Relaxed structures from a DFT study of interstitial B in ZnS (F-43m)

They can include metastable forms and reference structures, such as a clean host or a free molecule. Learned potentials proposed many of the starting structures, and made any amorphous part.

A periodic cell (BS27Zn27, charge +2, net moment 1 μB), relaxed in HSE06:
55
Lattice="-8.0852 0 8.0852 0 8.0852 8.0852 -8.0852 8.0852 0" pbc="T T T"
Zn -0.045 0.047 0.046
Zn -2.591 2.607 0.086
Zn -5.472 5.472 0.053
Zn -2.549 0.146 2.545
Zn -0.105 2.595 2.574
Zn -5.409 2.732 2.733
Zn -8.043 5.383 2.688
Zn -2.733 5.422 2.734
Zn -5.393 8.046 2.69
S -6.734 6.725 4.047
S -4.047 4.046 4.052
S -9.427 9.441 4.08
Zn -8.042 2.679 5.387
Zn -2.729 2.731 5.412
Zn -10.497 5.383 5.371
Zn -5.393 5.389 5.397
Zn -2.685 8.043 5.392
Zn -8.06 8.057 5.389
Zn -5.385 10.494 5.39
Zn -5.459 0.041 5.464
Zn -0.048 5.468 5.473
S -6.733 4.028 6.738
S -4.04 6.723 6.739
S -12.115 9.415 6.729
S -9.422 12.111 6.733
S -9.412 6.765 6.777
S -6.775 9.397 6.783
Zn -5.384 2.679 8.045
Zn -2.685 5.38 8.046
Zn -8.055 5.388 8.056
Zn -10.793 8.112 8.114
Zn -5.387 8.051 8.063
Zn -8.108 10.794 8.114
S -9.442 4.086 9.436
S -12.123 6.731 9.429
S -6.772 6.761 9.42
S -9.439 9.435 9.447
S -4.079 9.444 9.426
S -12.085 12.075 9.372
S -6.728 12.114 9.429
S -14.803 9.446 9.454
S -9.447 14.792 9.45
Zn -5.372 5.374 10.504
Zn -8.107 8.11 10.798
Zn -10.791 10.782 10.796
S -9.422 6.726 12.126
S -12.093 9.36 12.098
S -6.724 9.415 12.121
S -9.367 12.077 12.09
S -14.615 12.295 12.327
S -12.299 14.598 12.308
B -12.922 12.918 12.925
S -12.322 12.301 14.623
S -9.452 9.446 14.806
S -14.889 14.889 14.892

A periodic cell (BS27Zn27, charge +1), relaxed in HSE06 with forces of up to 0.15 eV/Å left:
55
Lattice="-8.0852 0 8.0852 0 8.0852 8.0852 -8.0852 8.0852 0" pbc="T T T"
Zn -5.447 5.438 0.026
Zn -2.902 5.185 2.468
Zn -2.744 0.035 2.708
Zn -5.439 2.756 2.731
Zn -8.133 5.438 2.72
Zn -5.434 8.114 2.737
Zn -8.104 10.75 2.692
S -4.081 4.084 4.085
S -6.781 6.769 4.064
S -9.467 9.449 4.053
Zn -5.397 0.021 5.382
Zn -2.722 2.704 5.388
Zn -10.817 5.412 5.41
Zn -5.455 5.45 5.422
Zn -8.123 8.119 5.408
Zn -5.406 10.785 5.445
Zn -2.906 8.203 5.589
Zn -7.891 13.278 5.559
S -6.757 4.032 6.73
S -9.466 6.758 6.746
S -12.158 9.454 6.737
S -9.498 12.17 6.747
S -4.169 6.759 6.84
S -6.803 9.476 6.769
Zn -8.113 5.395 8.036
Zn -5.42 2.711 8.096
Zn -2.753 5.447 8.123
Zn -10.807 8.11 8.065
Zn -0.067 8.112 8.113
Zn -5.438 8.169 8.111
Zn -8.141 10.844 8.103
Zn -2.77 10.794 8.075
S -9.436 3.985 9.375
S -6.72 6.718 9.378
S -12.161 6.781 9.438
S -14.839 9.422 9.428
S -9.49 9.47 9.434
S -12.141 12.12 9.439
S -4.091 9.485 9.471
S -6.787 12.168 9.46
S -9.484 14.85 9.459
Zn -7.865 8.33 10.538
Zn -10.827 10.809 10.832
Zn -13.46 13.485 10.777
S -8.859 6.202 11.529
S -14.781 12.067 12.107
S -9.477 12.159 12.136
S -12.154 14.83 12.14
S -12.193 9.467 12.16
S -6.776 9.479 12.173
B -9.862 7.016 12.559
Zn -8.172 10.825 13.501
S -14.856 14.87 14.828
S -9.481 9.473 14.873
S -12.185 12.174 14.853

A periodic cell (BS27Zn27, net moment 1 μB), relaxed in HSE06:
55
Lattice="-8.0852 0 8.0852 0 8.0852 8.0852 -8.0852 8.0852 0" pbc="T T T"
Zn -8.042 8.011 0.048
Zn -2.689 0.006 2.692
Zn -5.385 2.706 2.7
Zn -2.7 5.416 2.723
Zn -5.4 7.91 2.688
Zn -0.193 2.982 2.924
S -4.027 4.034 4.056
S -6.768 6.686 4.095
S -9.416 9.429 4.059
Zn -5.393 0.006 5.396
Zn -10.765 5.378 5.406
Zn -5.361 5.415 5.385
Zn -8.063 8.09 5.421
Zn -10.767 10.778 5.401
Zn -0.03 5.472 5.459
S -6.749 4.087 6.69
S -9.424 6.738 6.747
S -4.03 6.761 6.732
S -9.424 12.125 6.746
S -12.109 9.429 6.753
S -6.725 9.438 6.752
Zn -5.157 2.983 7.89
Zn -8.068 5.407 8.101
Zn -2.627 5.471 8.055
Zn -10.75 8.09 8.109
Zn -5.382 8.088 8.095
Zn -2.679 10.749 8.081
Zn -8.072 10.795 8.099
S -9.48 4.088 9.42
S -12.078 6.688 9.403
B -14.828 8.851 9.433
S -9.419 9.438 9.446
S -4.037 9.43 9.447
S -6.727 12.133 9.444
S -11.992 12.251 9.444
S -6.718 6.73 9.452
S -9.436 14.806 9.472
S -14.432 10.467 9.821
Zn -8.075 8.088 10.788
Zn -10.798 10.765 10.793
Zn -13.444 13.503 10.813
Zn -8.103 13.452 10.802
S -9.438 6.762 12.141
S -12.154 9.388 12.103
S -6.724 9.43 12.133
S -9.436 12.09 12.152
S -12.095 14.841 12.161
S -14.813 12.25 12.264
Zn -10.779 8.143 13.477
Zn -8.089 10.748 13.492
Zn -13.463 10.765 13.459
S -12.105 12.091 14.821
S -14.784 14.809 14.821
S -9.395 9.395 14.861
Zn -13.456 13.453 16.153

A periodic cell (BS27Zn27, charge -1), relaxed in HSE06 with forces of up to 0.19 eV/Å left:
55
Lattice="-8.0852 0 8.0852 0 8.0852 8.0852 -8.0852 8.0852 0" pbc="T T T"
Zn -5.489 7.919 2.609
Zn -8.104 5.396 2.707
Zn -2.687 5.378 2.733
Zn -0.169 2.926 2.867
S -4.016 3.991 4.067
S -6.745 6.639 4.123
S -9.405 9.407 4.063
Zn -10.773 5.372 5.401
Zn -5.347 5.376 5.398
Zn -8.053 8.042 5.416
Zn -10.739 10.759 5.419
Zn -0.01 5.516 5.517
S -6.76 4.042 6.652
S -4.015 6.745 6.727
S -9.417 6.7 6.758
S -12.099 9.41 6.757
S -6.726 9.404 6.756
S -9.406 12.127 6.759
Zn -5.194 2.944 7.904
Zn -2.727 10.75 8.049
Zn -8.06 5.325 8.105
Zn -13.468 5.401 8.07
Zn -2.564 5.513 8.071
Zn -10.758 8.046 8.12
Zn -5.386 8.049 8.096
Zn -8.07 10.771 8.102
Zn -7.99 0.238 8.194
S -9.514 4.045 9.406
S -12.055 6.647 9.429
S -6.724 6.683 9.447
S -9.415 9.405 9.447
S -4.045 9.405 9.445
S -6.731 12.129 9.442
S -11.937 12.269 9.407
S -9.361 14.882 9.438
B -14.756 9.04 9.517
S -14.34 10.73 9.901
Zn -8.073 8.05 10.786
Zn -10.827 10.748 10.777
Zn -5.389 10.776 10.779
Zn -13.449 13.426 10.812
Zn -10.76 16.149 10.772
S -12.185 9.377 12.074
S -6.724 9.408 12.126
S -9.454 12.1 12.117
S -9.445 6.746 12.151
S -12.107 14.828 12.153
S -14.854 12.265 12.315
Zn -10.824 8.145 13.431
Zn -13.484 10.75 13.428
Zn -8.121 10.745 13.448
Zn -13.485 16.154 13.5
S -9.463 9.422 14.798
S -12.147 12.103 14.804
S -14.82 14.889 14.899

A periodic cell (BS27Zn27, charge +3), relaxed in DD-RSH-CAM:
55
Lattice="-8.0852 0 8.0852 0 8.0852 8.0852 -8.0852 8.0852 0" pbc="T T T"
Zn -2.859 5.567 2.862
Zn -5.216 7.923 2.851
Zn -8.065 10.777 3.024
S -4.011 4 4.015
S -6.755 6.745 4.013
S -9.46 9.373 4.097
Zn -2.853 7.92 5.216
Zn -7.965 2.807 5.281
Zn -5.318 5.443 5.329
Zn -5.351 0.004 5.355
Zn -10.759 5.411 5.361
Zn -8.083 8.064 5.432
Zn -10.775 10.761 5.426
Zn -5.428 10.756 5.435
Zn -8.085 13.426 5.427
S -6.652 4.107 6.661
S -9.443 6.714 6.747
S -12.128 9.402 6.742
S -9.427 12.099 6.744
S -4.005 6.748 6.769
S -6.745 9.405 6.752
Zn -5.268 2.807 7.967
Zn -7.965 5.483 7.97
Zn -10.734 8.116 8.067
Zn -5.427 8.068 8.095
Zn -8.075 10.771 8.088
Zn -3.021 10.779 8.073
Zn -10.768 13.424 8.091
Zn -5.425 13.425 8.087
Zn -8.067 15.834 8.071
B -8.435 2.328 8.444
S -9.238 3.756 9.247
S -15.072 9.617 9.227
S -12.124 6.733 9.376
S -6.74 6.712 9.45
S -9.416 9.419 9.423
S -6.733 12.103 9.44
S -4.087 9.375 9.473
S -12.123 12.114 9.452
S -9.463 14.761 9.475
Zn -8.059 8.117 10.739
Zn -10.725 10.788 10.732
Zn -5.425 10.759 10.786
Zn -8.082 13.423 10.78
Zn -13.44 13.496 10.767
Zn -10.78 16.154 10.79
S -9.371 6.735 12.126
S -6.741 9.403 12.141
S -12.114 9.483 12.116
S -9.445 12.113 12.131
S -12.111 14.811 12.12
S -14.755 12.167 12.168
S -12.16 12.168 14.762
S -14.759 14.774 14.763
S -9.222 9.614 15.086

A periodic cell (BS27Zn27, charge +2, net moment 1 μB), relaxed in DD-RSH-CAM:
55
Lattice="-8.0852 0 8.0852 0 8.0852 8.0852 -8.0852 8.0852 0" pbc="T T T"
Zn -5.469 5.469 0.048
Zn -0.05 0.051 0.052
Zn -2.613 2.628 0.074
Zn -2.57 0.133 2.566
Zn -0.094 2.615 2.595
Zn -5.407 2.73 2.732
Zn -8.041 5.381 2.685
Zn -2.732 5.42 2.733
Zn -5.392 8.044 2.687
S -6.735 6.726 4.046
S -4.046 4.047 4.052
S -9.427 9.443 4.081
Zn -8.04 2.674 5.387
Zn -2.728 2.729 5.411
Zn -10.493 5.383 5.373
Zn -5.394 5.388 5.398
Zn -2.681 8.041 5.392
Zn -8.061 8.057 5.391
Zn -5.385 10.491 5.392
Zn -5.455 0.035 5.461
Zn -0.043 5.464 5.47
S -6.734 4.028 6.739
S -4.039 6.725 6.739
S -12.112 9.412 6.725
S -9.419 12.109 6.728
S -9.412 6.772 6.783
S -6.78 9.398 6.788
Zn -5.383 2.674 8.043
Zn -2.681 5.378 8.044
Zn -8.056 5.388 8.057
Zn -10.793 8.114 8.117
Zn -5.388 8.051 8.065
Zn -8.111 10.794 8.117
S -9.444 4.087 9.437
S -12.121 6.728 9.426
S -6.779 6.768 9.419
S -4.08 9.446 9.425
S -12.083 12.072 9.367
S -6.723 12.112 9.426
S -9.442 9.439 9.451
S -14.805 9.454 9.461
S -9.453 14.794 9.457
Zn -5.374 5.373 10.499
Zn -8.11 8.112 10.799
Zn -10.793 10.784 10.799
S -9.418 6.723 12.123
S -12.091 9.356 12.096
S -6.72 9.413 12.119
S -9.362 12.075 12.088
S -14.607 12.292 12.322
S -12.294 14.591 12.302
B -12.914 12.912 12.917
S -12.317 12.299 14.615
S -9.459 9.454 14.81
S -14.89 14.891 14.892

A periodic cell (BS27Zn27, charge +1), relaxed in DD-RSH-CAM:
55
Lattice="-8.0852 0 8.0852 0 8.0852 8.0852 -8.0852 8.0852 0" pbc="T T T"
Zn -5.443 5.443 0.025
Zn -2.895 5.184 2.463
Zn -2.736 0.032 2.708
Zn -5.442 2.766 2.741
Zn -8.139 5.431 2.723
Zn -5.434 8.114 2.74
Zn -8.104 10.746 2.687
S -4.073 4.094 4.087
S -6.785 6.766 4.063
S -9.466 9.454 4.053
Zn -5.399 0.02 5.391
Zn -2.722 2.705 5.391
Zn -10.824 5.42 5.404
Zn -5.457 5.446 5.422
Zn -8.122 8.118 5.408
Zn -5.402 10.781 5.449
Zn -2.921 8.216 5.603
Zn -7.884 13.272 5.555
S -6.766 4.037 6.732
S -9.461 6.75 6.742
S -12.153 9.452 6.739
S -9.5 12.179 6.742
S -4.171 6.751 6.843
S -6.814 9.486 6.771
Zn -8.108 5.4 8.048
Zn -5.423 2.708 8.09
Zn -2.751 5.442 8.126
Zn -10.803 8.102 8.063
Zn -0.067 8.118 8.108
Zn -5.438 8.179 8.107
Zn -8.155 10.85 8.109
Zn -2.782 10.783 8.081
S -9.434 3.976 9.364
S -6.704 6.725 9.381
S -12.161 6.787 9.442
S -14.836 9.421 9.427
S -9.5 9.47 9.436
S -12.145 12.115 9.434
S -4.104 9.483 9.49
S -6.788 12.175 9.456
S -9.476 14.852 9.453
Zn -7.875 8.321 10.54
Zn -10.824 10.814 10.832
Zn -13.459 13.48 10.777
S -8.854 6.19 11.52
S -14.776 12.057 12.103
S -12.164 14.843 12.132
S -12.189 9.474 12.154
S -6.769 9.467 12.166
S -9.477 12.157 12.151
B -9.852 7.009 12.546
Zn -8.159 10.815 13.496
S -14.863 14.87 14.832
S -9.48 9.484 14.87
S -12.178 12.177 14.851

A periodic cell (BS27Zn27, net moment 1 μB), relaxed in DD-RSH-CAM with forces of up to 0.14 eV/Å left:
55
Lattice="-8.0852 0 8.0852 0 8.0852 8.0852 -8.0852 8.0852 0" pbc="T T T"
Zn -2.691 0.004 2.692
Zn -5.386 2.707 2.699
Zn -2.702 5.413 2.722
Zn -5.387 7.913 2.701
Zn -0.192 2.983 2.927
S -4.026 4.031 4.057
S -6.769 6.688 4.094
S -9.413 9.423 4.057
Zn -5.393 0.005 5.394
Zn -10.765 5.377 5.407
Zn -5.362 5.412 5.383
Zn -8.062 8.087 5.424
Zn -10.767 10.765 5.4
Zn -0.038 5.476 5.463
S -6.752 4.086 6.688
S -9.423 6.736 6.748
S -4.034 6.764 6.731
S -9.427 12.119 6.743
S -12.111 9.423 6.755
S -6.725 9.441 6.752
Zn -5.154 2.984 7.891
Zn -2.623 5.474 8.047
Zn -8.067 5.401 8.103
Zn -10.748 8.087 8.109
Zn -5.385 8.087 8.098
Zn -2.681 10.747 8.082
Zn -8.07 10.796 8.101
Zn -8.055 16.096 8.12
S -9.482 4.086 9.417
S -12.079 6.69 9.402
B -14.829 8.869 9.433
S -9.419 9.441 9.446
S -4.039 9.431 9.448
S -6.726 12.14 9.444
S -11.986 12.258 9.442
S -6.716 6.727 9.454
S -9.435 14.809 9.473
S -14.412 10.471 9.841
Zn -8.073 8.087 10.785
Zn -10.801 10.765 10.79
Zn -13.443 13.495 10.814
Zn -8.104 13.451 10.803
S -9.44 6.765 12.137
S -12.153 9.389 12.103
S -6.723 9.431 12.13
S -9.438 12.089 12.151
S -12.096 14.84 12.161
S -14.815 12.256 12.27
Zn -10.779 8.141 13.477
Zn -8.088 10.747 13.49
Zn -13.466 10.764 13.456
S -12.106 12.09 14.819
S -14.784 14.813 14.822
S -9.399 9.399 14.857
Zn -13.454 13.452 16.152

A periodic cell (BS27Zn27, charge -1), relaxed in DD-RSH-CAM:
55
Lattice="-8.0852 0 8.0852 0 8.0852 8.0852 -8.0852 8.0852 0" pbc="T T T"
Zn -5.48 7.914 2.615
Zn -5.385 2.688 2.702
Zn -2.682 5.372 2.731
Zn -0.161 2.936 2.879
S -4.01 3.995 4.069
S -6.745 6.634 4.12
S -9.397 9.4 4.062
Zn -10.771 5.368 5.404
Zn -5.35 5.368 5.401
Zn -8.046 8.041 5.418
Zn -13.478 8.069 5.409
Zn -10.745 10.738 5.416
Zn -0.027 5.532 5.54
S -6.762 4.032 6.658
S -4.021 6.741 6.726
S -9.411 6.7 6.762
S -12.099 9.402 6.769
S -6.726 9.414 6.757
S -9.418 12.113 6.751
Zn -5.19 2.946 7.917
Zn -2.734 10.751 8.045
Zn -8.054 5.318 8.113
Zn -2.543 5.532 8.055
Zn -10.754 8.042 8.127
Zn -5.388 8.048 8.095
Zn -8.067 10.778 8.104
Zn -8.007 0.249 8.175
S -9.512 4.034 9.405
S -12.057 6.64 9.428
S -9.415 9.417 9.446
S -4.048 9.407 9.442
S -6.723 12.126 9.448
S -11.913 12.291 9.39
S -9.356 14.897 9.443
S -6.718 6.682 9.452
B -14.758 9.06 9.511
S -14.31 10.727 9.935
Zn -8.076 8.048 10.78
Zn -10.841 10.748 10.77
Zn -13.449 13.404 10.808
Zn -8.104 13.48 10.786
Zn -10.765 16.15 10.777
S -9.444 6.744 12.15
S -12.186 9.365 12.073
S -6.73 9.405 12.122
S -9.46 12.102 12.104
S -12.112 14.815 12.146
S -14.868 12.288 12.338
Zn -10.827 8.132 13.429
Zn -13.491 10.749 13.416
Zn -8.123 10.748 13.439
S -9.475 9.429 14.782
S -12.159 12.104 14.798
S -14.816 14.905 14.901
Zn -13.475 13.485 16.153

A periodic cell (BS27Zn27, charge +3), relaxed in HSE06:
55
Lattice="-8.0852 0 8.0852 0 8.0852 8.0852 -8.0852 8.0852 0" pbc="T T T"
Zn -0.067 0.054 0.074
Zn -5.52 5.507 0.12
Zn -2.52 2.513 0.186
Zn -2.508 0.194 2.508
Zn -0.189 2.51 2.518
Zn -5.407 2.728 2.749
Zn -8.044 5.372 2.707
Zn -2.735 5.401 2.743
Zn -5.385 8.04 2.703
S -6.728 6.718 4.044
S -4.048 4.043 4.056
S -9.428 9.418 4.101
Zn -8.04 2.681 5.387
Zn -2.738 2.726 5.407
Zn -10.451 5.386 5.405
Zn -5.4 5.378 5.4
Zn -8.046 8.032 5.395
Zn -2.695 8.038 5.396
Zn -5.406 10.445 5.41
Zn -5.508 0.1 5.518
Zn -0.113 5.504 5.526
S -6.733 4.015 6.747
S -4.039 6.71 6.732
S -12.103 9.403 6.741
S -9.432 12.097 6.739
S -9.404 6.771 6.797
S -6.784 9.379 6.795
Zn -8.044 5.38 8.05
Zn -5.38 2.676 8.052
Zn -2.695 5.377 8.053
Zn -5.386 8.031 8.051
Zn -10.792 8.101 8.129
Zn -8.108 10.789 8.115
S -9.436 4.086 9.438
S -12.119 6.715 9.435
S -6.787 6.771 9.409
S -9.435 9.434 9.44
S -4.101 9.428 9.437
S -12.087 12.07 9.389
S -6.729 12.099 9.437
S -14.799 9.439 9.465
S -9.453 14.779 9.471
Zn -5.394 5.386 10.456
Zn -8.122 8.103 10.795
Zn -10.776 10.758 10.781
S -9.425 6.717 12.127
S -12.097 9.372 12.109
S -6.734 9.399 12.115
S -9.386 12.069 12.098
S -14.565 12.309 12.339
S -12.314 14.54 12.326
B -13.117 13.107 13.125
S -12.333 12.313 14.575
S -9.451 9.443 14.803
S -14.908 14.902 14.914

A periodic cell (BS27Zn27, charge +3), relaxed in DD-RSH-CAM:
55
Lattice="-8.0852 0 8.0852 0 8.0852 8.0852 -8.0852 8.0852 0" pbc="T T T"
Zn -0.069 0.056 0.078
Zn -5.516 5.503 0.116
Zn -2.541 2.535 0.169
Zn -2.529 0.177 2.529
Zn -0.171 2.532 2.54
Zn -5.41 2.727 2.747
Zn -8.043 5.374 2.704
Zn -2.735 5.403 2.742
Zn -5.388 8.037 2.701
S -6.729 6.719 4.047
S -4.046 4.041 4.054
S -9.431 9.423 4.101
Zn -8.039 2.676 5.391
Zn -2.736 2.724 5.411
Zn -10.446 5.383 5.405
Zn -5.398 5.376 5.399
Zn -8.049 8.035 5.393
Zn -2.692 8.036 5.399
Zn -5.403 10.44 5.408
Zn -5.502 0.093 5.513
Zn -0.108 5.5 5.521
S -6.733 4.017 6.746
S -4.042 6.712 6.733
S -12.104 9.401 6.741
S -9.428 12.099 6.739
S -9.402 6.771 6.797
S -6.784 9.379 6.794
Zn -5.383 2.672 8.051
Zn -8.046 5.375 8.053
Zn -2.691 5.379 8.052
Zn -5.384 8.033 8.054
Zn -10.789 8.101 8.129
Zn -8.109 10.785 8.116
S -9.439 4.086 9.441
S -12.12 6.717 9.433
S -6.788 6.771 9.407
S -9.44 9.438 9.445
S -4.101 9.431 9.439
S -12.085 12.068 9.382
S -6.73 12.1 9.434
S -14.8 9.443 9.469
S -9.456 14.781 9.473
Zn -5.394 5.383 10.45
Zn -8.122 8.102 10.793
Zn -10.779 10.761 10.785
S -9.423 6.718 12.127
S -12.095 9.366 12.106
S -6.734 9.397 12.115
S -9.379 12.068 12.097
S -14.56 12.307 12.335
S -12.311 14.535 12.322
B -13.117 13.108 13.124
S -12.33 12.311 14.57
S -9.454 9.446 14.805
S -14.907 14.901 14.913

A periodic cell (BS27Zn27, atomic moments summing to 0.6 μB), relaxed in r2SCAN:
55
Lattice="-8.0852 0 8.0852 0 8.0852 8.0852 -8.0852 8.0852 0" pbc="T T T"
Zn -2.868 5.172 2.416
Zn -5.374 2.696 2.698
Zn -8.081 5.391 2.693
Zn -5.37 8.096 2.734
S -4.017 4.032 4.04
S -6.728 6.72 4.045
S -9.418 9.414 4.031
Zn -10.773 5.389 5.386
Zn -5.376 5.404 5.395
Zn -13.444 8.067 5.376
Zn -8.079 8.08 5.389
Zn -10.754 10.756 5.382
Zn -2.655 8.031 5.478
Zn -8.106 13.488 5.575
S -6.703 4.005 6.71
S -9.416 6.715 6.739
S -12.121 9.423 6.725
S -6.727 9.433 6.713
S -4.046 6.705 6.768
S -9.462 12.065 6.791
Zn -5.333 8.115 8.014
Zn -2.729 10.717 8.004
Zn -8.058 5.357 8.055
Zn -16.146 8.107 8.109
Zn -10.768 8.076 8.064
Zn -13.462 10.772 8.094
Zn -8.058 10.78 8.069
Zn -5.387 13.449 8.065
Zn -10.798 13.456 8.115
S -9.425 3.9 9.303
S -6.611 6.714 9.3
S -12.17 6.747 9.389
S -4.037 9.42 9.431
S -9.45 9.471 9.386
S -6.725 12.111 9.436
S -9.419 14.808 9.424
S -14.794 9.428 9.465
S -12.13 12.096 9.466
Zn -7.85 8.277 10.484
Zn -16.155 10.8 10.792
Zn -10.786 10.767 10.817
Zn -13.496 13.463 10.792
Zn -10.766 16.16 10.766
S -9.042 6.372 11.111
S -6.718 9.412 12.117
S -9.419 12.117 12.129
S -12.115 14.803 12.112
S -12.086 9.39 12.172
S -14.849 12.146 12.166
B -9.456 6.73 12.736
Zn -13.478 10.78 13.419
Zn -8.086 10.775 13.471
S -9.396 9.431 14.835
S -12.135 12.111 14.793
S -14.765 14.848 14.865
